Simulation summary

formula	symmetry	case	functional	remark	result	experiment
C$_{20}$H$_{18}$	C2	P = 4.5 GPa	r²SCAN+D3(BJ)	without LO-TO splitting	top optical phonon 3232 cm⁻¹	-
Mo1 O6 Y3	R-3	-	SOGGA	doubtful: the cells may be in different spin or electronic states, so their differences needn't come from the stated change	density of states within about 0.4 eV of the Fermi level 0.595 states/eV per atom	-
ordered Mg$_{0.75}$Cd$_{0.25}$O	R-3m	-	MACE-MPA-0 (machine-learned potential)	without LO-TO splitting	top optical phonon 573 cm⁻¹	-
Ge1 Mg4 O8 Si1	F-43m	+1.5% biaxial strain parallel to (001)	DFT-r2SCAN	-	calculated band gap 4.6 eV	-
1T-hafnium ditelluride	P-3m1	+0.8% strain applied along the [11-20] axis	DFT (LDA)	-	density of states within about 0.2 eV of the Fermi level 0.283 states/eV per atom; mean Fermi velocity 4.186 10⁵ m/s; energy relative to the unstrained cell 0.427 meV/atom; uniaxial stress, positive in tension 0.632 GPa	-
LiNbO3-type ZnSnO3	R3c	+2.4% uniaxial strain along [1-100]	DFT-PBEsol	-	calculated band gap 1.1 eV	unstrained ZnSnO3 (R3c): band gap = 3.4 eV
Rb2SiH6	Fm-3m	on the lattice of Cs2SiH6	DFT-HSE06	-	bulk modulus 9 GPa	-
Al1 Ga2 Te4	Fmm2	-	MVS	-	density of states within about 0.4 eV of the Fermi level 0.190 states/eV per atom	-
Fe1 Ni3 Pt4	I4/mmm	-	DFT-PBEsol	-	energy of formation -0.1 eV per atom	-
Al6 Ru1 W5	Immm	-	PBEsol+DMFT	-	largest lasting moment of a d shell in the paramagnet 0.086 μB; largest instantaneous moment of a d shell 1.398 μB; mass enhancement of the quasiparticles 1.028	-
V2MoWS8	Pmm2	on the lattice of Ta2MoWS8	rVV10	-	density of states within about 0.4 eV of the Fermi level 0.573 states/eV per atom	-
Ca3 Cu3 Ga6 Si1 Sn2	C2	-	mBEEF	-	density of states within about 0.4 eV of the Fermi level 0.239 states/eV per atom	-
copper germanium selenide (Cu$_2$GeSe$_3$)	Cmc2$_1$	-	DFT-HSE06	-	volume 22 Å³ per atom	Cu2GeSe3 (Cc): volume = 21.48 Å³/atom (293 K, diffraction)
Au3Ag4In2	C2/m	-	DFT-HSE06	-	density of states within about 0.2 eV of the Fermi level 0.264 states/eV per atom	-
silver tetrachloroaurate (AgAuCl$_4$)	C2/m	+3% strain applied along the [001] axis	evGW0@r²SCAN	-	calculated band gap 3.1 eV	-
Bi2 O1 Se2	P4/nmm	P = 2 GPa	HSE06+D3(BJ)	-	calculated smallest direct gap 1.121 eV	-
Ti3Al	P63/mmc	+1% biaxial strain in the (11-20) plane, other dimensions held	MACE-MPA-0+D3(BJ) (machine-learned potential)	-	energy relative to the unstrained cell 3.406 meV/atom; mean in-plane stress, positive in tension 3.331 GPa	-
LuTi3C3	Cc	-	DFT-r2SCAN	-	density of states within about 0.4 eV of the Fermi level 0.557 states/eV per atom	-
Nb1 Se2 Te4 W2	P3m1	-	DFT-HSE06	doubtful: it includes the strain energy of another functional's geometry	energy of formation -0.4 eV per atom	-
VSe	Cmcm	-1.5% uniaxial strain along [010]	MACE-MPA-0 (machine-learned potential)	doubtful: it relaxed to a cell whose proportions differ from the given one's by over 8%	volume 18 Å³ per atom	unstrained VSe (P63/mmc): volume = 16.59 Å³/atom (diffraction)
LaScAl2O6	P4/mmm	+1.5% shear strain between [100] and [001]	mBJ	-	mean electron mass 1.29 electron masses	-
Au4 Hf1	I4/mmm	-	DFT-r2SCAN	-	energy of formation -0.4 eV per atom	-
O1 P3 Zr4	Cmmm	-	DFT-PBEsol	-	volume 16 Å³ per atom	-
Rh3Sn4	R-3m	-	DFT-HSE06	-	density of states within about 0.2 eV of the Fermi level 0.599 states/eV per atom	-